First-principles data

CdZn3Te4 (P-4m2) was studied in DFT (r2SCAN), where its softest optical mode frequency at q = 0 (negative if unstable) equals 38.01 cm-1.
tetragonal Cu2GaInTe4 (I-4) ((110) plane strained biaxially by +2.25%, remaining dimensions unchanged) was studied in TASK, where its calculated electronic band gap equals 0.70 eV. When Cu2GaInTe4 (alloy, I-42d) is measured, the band gap is 1.27 eV (film, optical absorption).
Within hybrid DFT (HSE06), tetragonal CrIr6Ti (P4/mmm) is found to have a calculated electronic band gap of 0.00 eV.
tetragonal Al2AsSb (P-4m2) (superlattice, 2/2 stacking) was studied in DFT (r2SCAN), where its average lattice thermal conductivity at 300 K equals 38.40 W/m-K, its κ_L perpendicular to c at 300 K equals 42.97 W/m-K, its lattice thermal conductivity κ_L along c at 300 K equals 29.26 W/m-K and its average κ_L at 300 K (isotopically pure) equals 39.16 W/m-K.
Within GW (G0W0@PBEsol), Sr2BiSbO6 (R-3) is found to have a calculated electronic band gap of 3.48 eV.
tetragonal HgLi2Se2 (I4/mmm) was studied in DFT (PBEsol), where its average electron effective mass equals 0.22 mₑ.
Ag2CdZrTe4 (I-42m) was studied in DFT (r2SCAN) (remark: without LO-TO splitting), where its highest-frequency Γ mode without LO–TO splitting equals 217 cm-1.
tetragonal BaNi2P2 (I4/mmm) (+2.4% equibiaxial strain in (001)) was studied in DFT (PBEsol), where its cell parameter a equals 3.952 Å, its lattice constant c equals 11.53 Å, its volumetric mass density equals 5.842 g/cm³, its mean distance to the closest neighbouring atom equals 2.457 Å, its minimum first-shell coordination distance d_min of Ni equals 2.235 Å and its first-shell Ni bond distance (max.) equals 2.235 Å. Measurements on unstrained BaNi2P2 (I4/mmm) find a = 3.947, c = 11.82 Å.